compound  symmetry  case  method  remark  result  expt.
TaWTe4  -  sheet, -1% biaxial strain in its plane  LDA+SOC  -  E_vac − E_F 5.03 eV  -
Ga4P2AsSb  Cm  -  DFT (PBEsol)  -  v_t (polycrystal) 2.971 km s⁻¹; Debye temperature Θ_D from the average sound velocity 346.9 K  -
GeSi3O8  Pmmm  shear strain of +0.75% between the [001] and [100] directions  SevenNet-l3i5 (machine-learned potential)  without LO-TO splitting  highest optical phonon frequency at Γ 901 cm-1  -
BaCaSi4  C2221  +1.5% biaxial strain in the (010) plane  DFT (PBEsol)  -  unit-cell edge length a 9.240 Å; b-axis lattice constant 9.226 Å; cell parameter along the c axis 6.621 Å; density 3.410 g/cm3; avg. NN distance r_NN 2.657 Å; smallest first-neighbour distance of barium 3.254 Å  -
TaNbN2  Imm2  -3% biaxial strain in the (100) plane, other dimensions held  DFT (PBEsol)  -  DOS near E_F (about ±0.2 eV) 0.082 states/eV per atom; ΔE vs. the undeformed cell 57.75 meV/atom; average in-plane normal stress (+ tensile, − compressive) -30.61 GPa  -
Mg3FeF8  Cmmm  shear strain of +1.8% between the [010] and [100] directions  DFT-LDA  -  total magnetic moment per atom 0.33 μ_B/atom  -
CuAu-type copper indium ditelluride  -  -  PBE+D3  -  volume per atom 30.5 Å^3/atom  CuInTe2 (I-42d): volume = 29.33 Å³/atom (diffraction)
Cs2NaBr3  P-3m1  -  DFT (PBEsol)  -  frequency of the lowest Γ-point optical mode (negative values denote imaginary frequencies) 38.84 cm-1; mean clamped-ion dielectric constant 2.802  -
AgInSn2  P-6m2  -  MACE-MPA-0 (machine-learned potential)  -  Voigt–Reuss–Hill shear modulus 7.77 GPa; polycrystalline Young's modulus (Hill) 21.97 GPa; second-order elastic constant C11 49.12 GPa; second-order elastic constant C12 41.44 GPa; second-order elastic constant C13 35.02 GPa; second-order elastic constant C33 59.32 GPa  -
Pt2Si3  P63/mmc  +2.4% biaxial strain in the (0001) plane  DFT (PBEsol)  -  DOS near E_F (about ±0.2 eV) 0.320 states/eV per atom  -
Ba3HfNb2O9  P4/mmm  -  DFT (PBE)  -  density 7.110 g/cm3; avg. NN distance r_NN 2.241 Å; unit-cell edge length a 4.148 Å; cell parameter along the c axis 12.49 Å; average Nb-site bond length (6 nearest neighbors) 2.071 Å  -
table salt (NaCl)  -  -  DFT (PBE)  -  volume per atom 23.3 Å^3/atom  volume = 22.42 Å³/atom (295 K, diffraction)
ZrSSe  -  two-dimensional structure, same cell size and shape as SnSSe  DFT (PBEsol)  -  avg. NN distance r_NN 2.597 Å; vertical distance between the top and bottom atoms 3.198 Å; average Zr-site bond length (6 nearest neighbors) 2.620 Å  -
Ruddlesden–Popper Li2SrNb2O7  Cmcm  (001) biaxial strain, ε = +0.75%  DFT (PBE)  -  calculated energy band gap 1.82 eV  -
MoSn2S3Se3  P3m1  at 0.5 GPa  DFT-LDA  doubtful  DOS near E_F (about ±0.2 eV) 0.205 states/eV per atom  -
BaIrAgIn2  I4mm  -  DFT (PBEsol)  -  DOS near E_F (about ±0.2 eV) 0.579 states/eV per atom  -
Sr2GaAl2Ge  Pmm2  (100) biaxial strain, ε = +0.75%  DFT (PBE)  -  DOS near E_F (about ±0.2 eV) 0.350 states/eV per atom  -
Hg3S2Se  P3m1  -  Stillinger-Weber (force field)  without LO-TO splitting  highest optical phonon frequency at Γ 343 cm-1  -
Pb2RuSnO6  P4/mmm  -  HSE06 hybrid DFT  -  total magnetic moment per atom 0.20 μ_B/atom  -
Ag2CuSn  I-4m2  -  MACE-MPA-0 (machine-learned potential)  -  frequency of the lowest Γ-point optical mode (negative values denote imaginary frequencies) 78.26 cm-1  -
BaAl2B2O7  R32  -3% biaxial strain in the (0001) plane  HSE06@PBE  -  calculated energy band gap 6.36 eV  unstrained BaAl2B2O7 (R32): optical gap = 6.19 eV
Na2Li2TeSe3  P3m1  external pressure of 0.5 GPa  DFT (PBEsol)  -  volume per atom 22.8 Å^3/atom  -
CdMg4O5  I-4m2  (001) biaxial strain, ε = -0.8%  r2SCAN meta-GGA  -  electron band mass 0.41 m₀  -
TiSiC2  R3m  (0001) biaxial strain, ε = -2%  r2SCAN meta-GGA  -  volume per atom 11.4 Å^3/atom  -
Li4Cl3Br  P4/mmm  -  SevenNet-0 (machine-learned potential)  -  volume per atom 18.2 Å^3/atom  -
K2Na3Ag3Se4  Cm  +2% biaxial strain in the (001) plane, other dimensions held  DFT (PBE)  -  avg. NN distance r_NN 2.798 Å; smallest first-neighbour distance of selenium 2.486 Å; d_max from Se to its first coordination shell 2.863 Å  -
GeSb2SeTe3  R3m  uniaxial strain ε = -0.75% along [11-20]  rev-vdW-DF2  -  volume per atom 29.7 Å^3/atom  -
Ta3WC4  C2/c  uniaxial strain ε = -0.8% along [100]  DFT (PBEsol)  -  DOS near E_F (about ±0.4 eV) 0.313 states/eV per atom  -
Bi3Sb  Pm  +1.5% uniaxial strain along [001]  MACE-MPA-0 (machine-learned potential)  -  ΔE vs. the undeformed cell 1.017 meV/atom; σ (uniaxial, tension positive) 0.593 GPa  -
In2GaAlN4  P3m1  (0001) biaxial strain, ε = +1.6%  DFT (PBEsol)  -  unit-cell edge length a 3.385 Å; cell parameter along the c axis 21.68 Å; density 5.903 g/cm3; avg. NN distance r_NN 1.991 Å; smallest first-neighbour distance of gallium 1.928 Å; d_max from Ga to its first coordination shell 2.038 Å  -
PbCaTi2O6  P4/mmm  -  MACE-MPA-0 (machine-learned potential)  -  ΔH_f -2.84 eV/atom  -
quartz (silicon dioxide)  P3221  (0001) biaxial strain, ε = +1.6%  Vashishta (force field)  -  ΔE vs. the undeformed cell 1.479 meV/atom; average in-plane normal stress (+ tensile, − compressive) 1.151 GPa  -